Computed values

| Formula | Space group | Functional | E_form [eV atom⁻¹] | experimental value |
|---|---|---|---|---|
| Sc5AgGa2 | I4/mcm, #140 | DFT (r2SCAN) | -0.4 | - |
| C7H9LiO9S | P-1, #2 | r2SCAN+rVV10 | -0.9 | - |
| Cs2NaSmI6 | Fm-3m | r2SCAN+rVV10 | -1.7 | - |
| Y2NiGaGe5 | Amm2, #38 | DFT (r2SCAN) | -0.5 | - |
| Cs4HSeCl | I4mm, #107 | r2SCAN+rVV10 | -1.3 | - |
| CaMnO3 | P6_322, #182 | r2SCAN+U | -2.5 | CaMnO3 (Pnma): formation enthalpy = -1238 kJ/mol (powder) |
| Ba2CaSn2 | C2/m | DFT (r2SCAN) | -0.8 | - |
| Rb3Ba2NpO6 | C2/m, #12 | DFT (r2SCAN) | -2.6 | - |